Computed values

rhombohedral diantimony tritelluride, nanosheet, layer count 3 by r²SCAN+D3(BJ) -> EA 4.2 eV
PdCo (11-20) surface (R-3m, No. 166), 9.2 Å thick film by DFT (PBEsol) -> E_surf 2.1 J m-2
tetragonal hafnium(IV) oxide (100) surface, 14.4 Å thick film by HSE06@PBE -> computed minimum direct energy gap 5.548 eV [measured: bulk HfO2 (monoclinic, P21/c): smallest direct gap = 5.61 eV (powder, 300 K, diffuse reflectance)]
GaAl4P5 (I-4), neutral Al vacancy, 30-atom cell by DFT (PBE) -> cell spin magnetic moment 2.998 μ_B, largest local spin magnetic moment μ_spin 0.255 μ_B
CrB-type scandium monosilicide by optB88-vdW -> computed VBM–CBM gap 0.0 eV [measured: band gap = 0 eV (metallic, no gap)]
WNbC2 (110) surface (P4/mmm, No. 123), 4.4 Å thick film by DFT (PBEsol) -> mean distance to the closest neighbouring atom 2.093 Å, vertical distance between the film's topmost and bottommost nuclei 2.194 Å, shortest interatomic contact 2.057 Å
3R-moly disulfide, nanosheet, layer count 4 by non-SCC DFTB+LJ (tight binding) -> computed minimum direct energy gap 1.964 eV
ScAlCS (Pmm2), neutral Sc vacancy, 32-atom cell by DFT (PBE) -> cell spin magnetic moment 1 μ_B, largest local spin magnetic moment μ_spin 0.260 μ_B
ThOSe (P4/nmm), (100) surface, 6.0 Å film by hybrid DFT (HSE06) -> computed VBM–CBM gap 2.9 eV [measured: bulk ThOSe (P4/nmm): band gap = 1.65 eV (single crystal, single-crystal optical absorption)]
FeLiP (100) surface (P4/nmm, No. 129), 5.5 Å thick film by WC (remark: doubtful) -> workfunction 4.3 eV
SnTaS4 (P2/m, No. 10), nanosheet, 1 layer thick by PBE+D3(BJ) -> mean density of states in a window of roughly ±0.2 eV centred on EF 0.414 states/eV per atom
ordered W0.75Mo0.25Si2 (Cmmm, No. 65), Al on the Si site (next to 1 Mo, 5 Si and 4 W), 1 of 24 replaced by DFT (r2SCAN) -> substitution energy E_sub 0.0 eV
NaLiH8N6C6O8 (P1, No. 1) by r²SCAN+D3(BJ) (remark: doubtful: it includes the strain energy of another functional's geometry) -> energy relative to the composition-weighted average of NaH4N3C3O4 and LiH4N3C3O4 in their P-1 forms 2.723 meV/atom
ordered HfS0.5Se1.5 (Pm, No. 6), nanosheet, 1 layer thick by MACE-MPA-0+D3(BJ) (machine-learned potential) -> ΔHf -1.4 eV atom⁻¹
palladium (Pd) by EAM (force field) -> GH 49.37 GPa, VRH Young's modulus 136.6 GPa, single-crystal elastic constant C11 232.8 GPa, single-crystal elastic constant C12 175.7 GPa, single-crystal elastic constant C44 71.29 GPa, Poisson's ratio (Voigt–Reuss–Hill average) 0.383 [measured: shear modulus = 50 GPa (fcc, 298 K, annealed), Young's modulus = 123 GPa (polycrystal, conventional grain size), C11 = 227 GPa (fcc, 300 K), C12 = 173 GPa (single crystal, 298 K), C44 = 71.73 GPa (single crystal, 300 K), Poisson's ratio = 0.39 (polycrystal, 295 K)]
ordered Mg0.75Zn0.25Te (P-43m, No. 215), Hg on the Mg site, 1 of 12 replaced by DFT (PBE) -> cell parameter a 6.436 Å, ⟨dNN⟩ (dopant site, 4-fold coordination) 2.872 Å, atomic volume change ΔΩ/Ω0 0.383 %